Computed values

## V2Ti2O7 in No. 227
CHGNet 0.3.0 (machine-learned potential) results
min. optical phonon freq. at Γ (imag. as negative): -217.2 cm^-1

## CsLi2Br3 in No. 115
r2SCAN+SOC results
directional harmonic mean hole mass ⟨1/mh*⟩⁻¹: 1.346 m_0

## LuInAl2O6 in No. 123, with the lattice vectors of LuBiAl2O6
HSE results
calculated electronic band gap: 0.76 eV

## KBrCl6 in C2/m, +3% shear strain between [100] and [010]
HSE results
remark: doubtful: the step to a band edge, which was taken from another method's bands, may not hold here
calculated electronic band gap: 3.12 eV

## HfZrTi2Pd4Cu4In4 in I-42m
r²SCAN results
volume per atom: 16.4 Å^3/atom

## AsP3 in R3m, -2.25% biaxial strain in the (0001) plane
r2SCAN+D3(BJ) results
threshold energy for strong absorption (10 per micrometer): 2.402 eV
reflectance R at λ = 589 nm: 32.49 %
optical constant n at 589 nm: 3.612
imaginary part of the refractive index at 589 nm: 0.361
optical constant n at 193 nm: 1.868
imaginary part of the refractive index at 193 nm: 2.187

## Ta3Zr2CN4 in No. 156
r2SCAN+SOC results
E_f: -1.16 eV atom⁻¹

## high quartz (SiO2), uniaxial strain ε = -2.4% along [0001]
GGA-PBEsol results
volume per atom: 13.7 Å^3/atom
experimental value: unstrained SiO2 (P6222): volume 13.23 Å³/atom (diffraction)

## Sn4Ge5Si5 in No. 160, +2% isotropic strain within the (0001) plane
r²SCAN results
cell length a: 4.225 angstrom
lattice parameter c: 70.45 angstrom
ρ_calc: 4.475 g/cm^3
average nearest-neighbour interatomic distance: 2.515 angstrom
minimum distance from Ge to its nearest neighbors: 2.405 angstrom
first-shell Ge bond distance (max.): 2.653 angstrom

## ZrIrNiSn in No. 160, uniaxial strain ε = +2.4% along [11-20]
PET-MAD-S 1.6 (machine-learned potential) results
E(ε) − E(0): 1.868 meV/atom
uniaxial stress (tension positive): 1.762 GPa

## Ni3Au2CuSn2 in No. 6
optPBE-vdW results
near-Fermi-level density of states (DOS, window half-width ≈ 0.2 eV): 0.549 states/eV per atom

## Ti3Co2Au3 in No. 189, at a pressure of 4 GPa
rMS-RPBEl results
near-Fermi-level density of states (DOS, window half-width ≈ 0.2 eV): 0.693 states/eV per atom

## PdS6Br2 in No. 2, uniaxial strain ε = -0.5% along [001]
r2SCAN+rVV10 results
first-shell S bond distance (max.): 2.296 angstrom
average strain perpendicular to the loading direction: 0.211 %

## Ba3FeSn2O9 in No. 164, at a pressure of 5 GPa
r²SCAN results
net spin moment: 0.27 μB/atom

## Ga2Al2B3As7 in R3m, -1.5% biaxial strain in the (0001) plane
HSE results
εzz (z normal to the (0001) plane): 0.576 %

## Pt5Zn in No. 123
r²SCAN results
near-Fermi-level density of states (DOS, window half-width ≈ 0.2 eV): 1.175 states/eV per atom